DFT results

Within revPBE, the Co-Fe-Ni compound CoFe₂Ni in Cmmm is found to have a magnetic moment of 1.9 μB per atom.
Within PBEsol, ordered W₀.₇₅Mo₀.₂₅O₃ in Cm is found to have a formation energy of -2.2 eV per atom.
Within PET-OMat-S (machine-learned potential), TiNb2N3 in C2/m is found to have a shear modulus (Hill average) of 124.8 GPa and a Young's modulus (Hill average) of 325.1 GPa.
laurite (ruthenium disulfide) (under an applied pressure of 3 GPa) was studied in GLLB-SC, where its calculated smallest direct gap equals 2.167 eV. Measurements on RuS2 (Pa-3) at ambient pressure find a smallest direct gap of 1.85 eV.
zinc-blende CdS in F-43m was studied in PBEsol (remark: without LO-TO splitting), where its highest zone-center phonon equals 235 cm⁻¹. Experiment gives CdS (F-43m) a highest zone-centre phonon of 246 cm⁻¹ (film, 4.1 nm, 100 K, in situ resonant Raman).
Within GFN1-xTB (tight binding), 15R-silicon carbide (under biaxial strain of +1.2% in the (0001) plane) is found to have a volume of 12 Å³ per atom. Experimentally, unstrained SiC (P3m1) has a volume of 10.35 Å³/atom (diffraction).
Within SevenNet-0 (machine-learned potential), Mg₄SSeTe₂ in Pm is found to have a lowest optical phonon at the zone centre (negative if imaginary) of 47.68 cm⁻¹.
strontium titanium zirconium sulfide (Sr₂TiZrS₆) in P4/mmm was studied in LAK (remark: doubtful: it includes the strain energy of another functional's geometry), where its formation energy equals -1.8 eV per atom.
mercury lead phosphide (Hg₂PbP₂) in P4̄m2 was studied in LDA, where its lowest optical phonon at the zone centre (negative if imaginary) equals 35.18 cm⁻¹.
potassium scandium zirconium oxide (KScZr₂O₆) in I4̄2m was studied in MACE-MPA-0 (machine-learned potential), where its volume equals 13 Å³ per atom.
Within GFN1-xTB (tight binding), niobium molybdenum sulfide (NbMo₃S₈) in Imm2 (under biaxial strain of +1.6% in the (010) plane) is found to have a density of states within about 0.4 eV of the Fermi level of 0.323 states/eV per atom, an energy relative to the unstrained cell of 5.021 meV/atom and a mean in-plane stress, positive in tension of 2.634 GPa.
WVSTe₃ in P3m1 was studied in rVV10, where its volume equals 24 Å³ per atom.